{"compound": "layered Cs3Sb2I9", "method": "RPBE", "lattice constant a [Å]": 9.060, "lattice constant c [Å]": 11.224, "measured": "a = 8.435, c = 10.39 Å (diffraction)"}
{"compound": "marcasite-type FeSe2", "space_group": "Pnnm", "method": "AM05", "computed band gap [eV]": 0.3, "measured": "band gap = 0.9 eV"}
{"compound": "dimorphite (As4S3)", "space_group": "Pnma", "method": "DFT-LDA", "bulk modulus [GPa]": 15, "measured": "bulk modulus = 17 GPa (dimorphite, isothermal, static compression)"}
{"compound": "NiLa3", "space_group": "Pnma", "method": "RPBE", "formation energy [eV/atom]": -0.2, "measured": "formation enthalpy = -52.1 kJ/mol"}
{"compound": "CdCs2Ge3Se8", "space_group": "P2_12_12_1", "method": "HSE", "volume [Å³/atom]": 35, "measured": "volume = 31.10 Å³/atom (293 K, diffraction)"}
{"compound": "pyrite-type OsTe2", "method": "rev-vdW-DF2", "volume [Å³/atom]": 22, "measured": "volume = 21.81 Å³/atom (diffraction)"}
{"compound": "rutile MgF2", "space_group": "P4_2/mnm", "method": "r2SCAN+D3", "remark": "of the electrons alone, at long wavelengths", "refractive index": 1.40, "birefringence": 0.0125, "measured": "refractive index = 1.35 (at 4000 nm), size of the birefringence = 0.012 (single crystal, green light, optically positive)"}
{"compound": "sillenite-type Bi12SiO20", "method": "r2SCAN+D4", "volume [Å³/atom]": 16, "measured": "volume = 15.63 Å³/atom (diffraction)"}
{"compound": "Ta2NiO6", "space_group": "P4_2/mnm", "method": "revPBE", "remark": "in its own antiferromagnetic order", "magnetic moment [μB/atom]": 0.0}
{"compound": "rock-salt SmTe", "system": "4f in valence", "method": "GGA-PBE", "elastic constant C33 [GPa]": 97.5, "elastic constant C44 [GPa]": 15.0, "elastic constant C66 [GPa]": 15.0}
{"compound": "NaCl-type UN", "method": "r2SCAN+D3", "formation energy [eV/atom]": -1.5, "measured": "formation enthalpy = -1.5365 eV/atom (298.15 K)"}
{"compound": "CoSb3", "space_group": "Im-3", "method": "PBE+D3", "isotropic shear modulus [GPa]": 62.4, "isotropic Young's modulus [GPa]": 153, "isotropic Poisson's ratio": 0.229, "elastic constant C11 [GPa]": 202, "elastic constant C12 [GPa]": 40.6, "elastic constant C13 [GPa]": 40.6, "measured": "shear modulus = 60 GPa (skutterudite, 298 K, 99% dense), Young's modulus = 148 GPa (skutterudite, 298 K, 99% dense), Poisson's ratio = 0.2 (skutterudite, 298 K, 99% dense)"}